Compound  Symmetry  Case  lab value  Theory  Remark  Volume [Å^3/atom]
Ti2PdSb3  No. 115  -  -  PET-OMat-S (machine-learned potential)  -  20.5
BaSrRhH5  No. 44  +2.4% uniaxial strain along [100]  -  r²SCAN  -  15.2
Na2Hg2CaBi2  No. 166  +2% biaxial strain in the (0001) plane  -  GGA-PBEsol  -  30.0
TaNb11  No. 71  +0.5% biaxial strain in the (010) plane  -  MACE-MPA-0 (machine-learned potential)  -  18.3
TaPd2In  No. 123  -  -  HSE  -  17.3
Ca3CuN2O  No. 123  +2% uniaxial strain along [001]  -  r2SCAN+D3(BJ)  -  14.8
L12 VPt3  -  at 6 GPa  VPt3 (Pm-3m) at ambient pressure: volume 14.49 Å³/atom (diffraction)  GGA-PBEsol  -  14.2
C5H3I2N  No. 42  -  volume 16.30 Å³/atom (148 K, diffraction)  rVV10  -  15.8
Rb2Al2Se3S  No. 1  at 1 GPa  -  GGA-PBEsol  -  28.5
Ba7As3N2  No. 139  -  -  r²SCAN  -  32.6
lead oxalate  No. 15  +0.8% biaxial strain in the (010) plane  -  r2SCAN+rVV10  -  13.0
Ba3HfZr2As6  No. 12  -  -  BEEF-vdW  -  27.2
Nb2WTa5  No. 44  -  -  GGA-PBEsol  -  17.3
ReCoIn  I4mm  -  -  GGA-PBEsol  -  14.7
Au2ScInS4  P2221  -  -  r²SCAN  -  24.5
selenium  No. 166  -  Se (P21/c): volume 29.81 Å³/atom (299 K, diffraction)  MACE-MPA-0+D3(BJ) (machine-learned potential)  -  24.6
TiMnPdCd  Pmmm  +1.5% biaxial strain in the (010) plane  -  GGA-PBEsol  doubtful  15.3
Hf2Ru3N5  I4/mmm  -  -  SevenNet-0 (machine-learned potential)  -  10.7
Co3Al2  P4/mmm  +0.5% biaxial strain in the (001) plane  -  GGA-PBEsol  -  11.2
KPbTa2O6  No. 225  -  -  MS2  -  12.9
Zr3Ga3Al2  Pmmm  +1.5% biaxial strain in the (100) plane  -  r2SCAN-L  -  18.4
BaBi2O6  No. 162  at 7.5 GPa  -  GGA-PBEsol  -  15.8
Ba2SrLu4O9  No. 155  at 20 GPa  -  r²SCAN  -  14.1
Ag2AuCu5  No. 38  -  -  r2SCAN+D3(BJ)  -  13.6